Calculated properties

We ran GFN1-xTB (tight binding) on orthorhombic Ga4As3Sb (Amm2, No. 38) and found that its cell volume per atom is 25.3 Å³ per atom.
When cubic NbTi (Pm-3m, No. 221) is calculated with PET-OMAD-S (machine-learned potential), the cell volume per atom is 16.8 Å³ per atom.
We ran PBEsol on monoclinic Sc2InAlO6 (Cm, No. 8) and found that its cell volume per atom is 11.5 Å³ per atom.
We ran PET-MAD-S 1.6 (machine-learned potential) on RuCo2Ni2Si10 (I4mm) (at 8 GPa) and found that its cell volume per atom is 12.6 Å³ per atom.
We ran MACE-MPA-0 (machine-learned potential) on rhombohedral HfZr2Ti2N5 (R3m, No. 160) ((0001) biaxial strain, ε = +0.75%) and found that its cell volume per atom is 11.2 Å³ per atom.
When orthorhombic FeCoPdNi (Pmmm, No. 47) is calculated with SevenNet-l3i5 (machine-learned potential), the cell volume per atom is 12.3 Å³ per atom.
When Li2TaNbP2Cl2 (P-6m2) is calculated with PBEsol, the cell volume per atom is 17.1 Å³ per atom.
Experimentally, V3Ge (Pm-3n) has a volume of 13.65 Å³/atom (diffraction). We ran rSCAN on A15 V3Ge (Pm-3n, No. 223) and found that its cell volume per atom is 13.3 Å³ per atom.
We ran PET-MAD-S 1.6 (machine-learned potential) on monoclinic divanadium hydride (V2H) (C2/m, No. 12) and found that its cell volume per atom is 9.5 Å³ per atom.
When monoclinic Cs2Ge2Cl3Br3 (Cm, No. 8) (at 1 GPa) is calculated with PBE, the cell volume per atom is 32.9 Å³ per atom.
When GeSi3C3Sn (P3m1) (at 12 GPa) is calculated with PBEsol, the cell volume per atom is 13.0 Å³ per atom.
When zincblende SnGe ((001) biaxial strain, ε = -3%) is calculated with PBEsol, the cell volume per atom is 27.6 Å³ per atom.